compound  symmetry  functional  atomic volume [A^3/atom]  experiment
IrCuBe2  P4/mmm  r2SCAN  10.2  -
Sr4O3(O2)  R-3m  r2SCAN  17.3  -
LaRh2B2  I4/mmm  r2SCAN  15.3  -
NaCa2AsTe4  Cm  r2SCAN  30.7  -
K2SrZnBi2  I-4m2  HSE06  42.6  -
Cs2H6TeO6Cl2  P21/c  r2SCAN  15.6  -
FrGeCl3  R3m  r²SCAN+rVV10  31.5  -
Ho2O2(CN2)  P-3m1  r2SCAN  13.6  -
Ni3ZnN  Cmcm  r2SCAN  10.2  -
Li5MgAlSi  R3m  r2SCAN  16.5  -
SrS2  I4/mcm  r2SCAN  24.0  -
LiHg2AlCl6  P1  PBEsol  26.8  -
Cs2TeO3  P-3  r2SCAN  26.6  -
Zr  P63/mmc  r2SCAN  23.4  Zr (Im-3m): volume = 23.72 Å³/atom (diffraction)
Os2B3  Cmcm  r2SCAN  9.4  -
LiSbO2  C2/c  r²SCAN+rVV10  15.1  -
KSrTa2O6  P4/mmm  PBE  13.2  -
La2NiIr3  R-3m  PBE  18.6  -
Pd3GaAl5  P3m1  r2SCAN  17.1  -
TlSbF4  P21/m  HSE06  21.0  TlSbF4 (P21/c): volume = 18.04 Å³/atom (diffraction)
Rb2TiNF3  Imm2  r2SCAN  17.3  -
Sn2As2Te5  P-3m1  r²SCAN+rVV10  29.5  -
Tl6TeS2  P31m  r²SCAN+rVV10  30.7  -
LiMg2AlO4  Cmmm  r2SCAN  8.7  -
K4Cl  P-3m1  PBE  57.2  -
ZnAl2SnAs4  I-4  r2SCAN  24.0  -
BiB3O6  R3  r2SCAN  11.7  BiB3O6 (C2): volume = 11.13 Å³/atom (diffraction)
HgWO4  C2/c  r²SCAN+D4  13.5  volume = 13.47 Å³/atom (295 K, diffraction)
Sc6OsTe2  P-62m  r2SCAN  22.2  volume = 21.63 Å³/atom (diffraction)
wurtzite ZnTe  P63mc  LDA  26.9  volume = 27.59 Å³/atom (diffraction)
MnCoAs2  P-3m1  r2SCAN  15.4  -
Ca2Pt3  Immm  r2SCAN  20.8  -